{"formula": "BaNaP6", "sg": "Cm", "xc": "MACE-MPA-0 (machine-learned potential)", "atomic volume [Å³/atom]": 23.6}
{"formula": "ordered Sn0.5Si0.5C", "sg": "P3m1", "xc": "SevenNet-l3i5 (machine-learned potential)", "atomic volume [Å³/atom]": 13.2}
{"formula": "InN", "case": "uniaxial [0001] strain of -0.5%", "lab value": "unstrained InN (P63mc): volume 15.39 Å³/atom (diffraction)", "xc": "PET-MAD-S 1.6 (machine-learned potential)", "atomic volume [Å³/atom]": 15.5}
{"formula": "beta-PtAl", "xc": "LDA", "atomic volume [Å³/atom]": 14.0}
{"formula": "SnGe2Si", "sg": "Cm", "case": "Cm order with 50% unlike pairs", "xc": "LDA", "atomic volume [Å³/atom]": 23.8}
{"formula": "Ga3Al3P5As", "sg": "P3m1", "case": "+1% (0001) biaxial strain", "xc": "PBEsol", "atomic volume [Å³/atom]": 21.0}
{"formula": "Ir2RuCuAl8", "sg": "Cmmm", "xc": "SevenNet-0 (machine-learned potential)", "atomic volume [Å³/atom]": 17.0}
{"formula": "HfMo5CN5", "sg": "P3m1", "case": "-1.5% (11-20) biaxial strain", "xc": "PBEsol", "atomic volume [Å³/atom]": 10.0}
{"formula": "ordered Sn0.0625Si0.4375Ge0.5", "sg": "P-4m2", "case": "pressurized to 4 GPa", "xc": "PBE", "atomic volume [Å³/atom]": 21.8}
{"formula": "LiMg14SbO16", "sg": "P4/mmm", "xc": "PBEsol", "atomic volume [Å³/atom]": 9.8}
{"formula": "AuGa2", "sg": "I4/mcm", "lab value": "AuGa2 (Fm-3m): volume 18.57 Å³/atom (diffraction)", "xc": "PBE", "atomic volume [Å³/atom]": 18.7}
{"formula": "ordered Hf0.5Zr0.5N", "sg": "P-6m2", "case": "+3% (11-20) biaxial strain", "xc": "PET-MAD-S 1.6 (machine-learned potential)", "atomic volume [Å³/atom]": 12.3}
{"formula": "YCo5", "sg": "P6/mmm", "lab value": "volume 14.06 Å³/atom (diffraction)", "xc": "MACE-MPA-0 (machine-learned potential)", "atomic volume [Å³/atom]": 13.8}
{"formula": "Mn2PtGa", "sg": "Pmmm", "case": "uniaxial [010] strain of -1%", "xc": "PBEsol", "atomic volume [Å³/atom]": 13.5}
{"formula": "Sc2S3", "sg": "C2/m", "case": "uniaxial [010] strain of +0.5%", "xc": "PBE", "atomic volume [Å³/atom]": 21.4}
{"formula": "Al2Re", "sg": "P-3m1", "xc": "PBEsol", "atomic volume [Å³/atom]": 14.3}